Computed values

compound  space group  theory  mean atomic volume [Å^3/atom]  measured
HfGeO$_4$  P2$_1$2$_1$2, No. 18  HSE06 hybrid DFT  10.6  HfGeO4 (I41/a): volume = 10.34 Å³/atom (diffraction)